Simulation summary

Within GGA-PBE, a (0 1 0) slab of AgCuO₂ in C2/m (d_slab = 5.7 Å) is found to have a WF of 5.81 eV.
A (0 0 1) slab of TiSi2-type TiGe₂ (d_slab = 6.6 Å) was studied in GGA-PBE, where its WF equals 4.23 eV.
An ultrathin sheet of SnSTe was studied in r²SCAN+D3(BJ), where its WF equals 5.30 eV.
Within optB86b-vdW, an ultrathin sheet of 1T-TiSe₂ in P-3m1 (3 monolayers) is found to have a WF of 5.52 eV.
Within r²SCAN, a (0 0 1) slab of TiGeSi in C2/c (d_slab = 8.6 Å) is found to have a WF of 3.79 eV.
Within optB88-vdW, an ultrathin sheet of tetragonal FeTe in P4/nmm (2 monolayers) is found to have a WF of 4.41 eV. Experiment gives FeTe (P4/nmm) a work function of 4.43 eV (film, 10 layers, (001) face, UPS).
Within GGA-PBE, a (10-10) slab of PtSeTe in P-3m1 (d_slab = 13.6 Å) is found to have a WF of 4.95 eV.
Within DFT-LDA, a (010)-oriented slab of Sc₂Pt₃Si₂ (~13 Å thick) is found to have a WF of 3.91 eV.
Within GGA-PBEsol, a (11-20) slab of MnFe₃ in R-3m (d_slab = 4.8 Å) (remark: doubtful) is found to have a WF of 4.63 eV.
Within GGA-PBEsol, the (100) surface of MgSc2V2Cd in Cmmm (7.6 Å film) is found to have a WF of 3.41 eV.
A (10-10) slab of TaMo₃N₄ in P-3m1 (d_slab = 12.3 Å) was studied in WC, where its WF equals 4.51 eV.
A (1 1 0) slab of AlCu in P4/mmm (d_slab = 7.9 Å) was studied in DFT-LDA, where its WF equals 4.58 eV.
Within BLYP, a (1 0 0) slab of BaCoFeAs₂ in I-4m2 (d_slab = 3.9 Å) (remark: doubtful) is found to have a WF of 3.69 eV.
Within r²SCAN, a (0 1 0) slab of orthorhombic ZrRuP (d_slab = 7.7 Å) is found to have a WF of 4.07 eV.
The (100) surface of Ni2PI in Pmn21 (3.5 Å film) was studied in r²SCAN+rVV10, where its WF equals 5.11 eV.
A (10-10) slab of PdNiSi in P-62m (d_slab = 10.6 Å) was studied in GGA-PBE, where its WF equals 4.71 eV.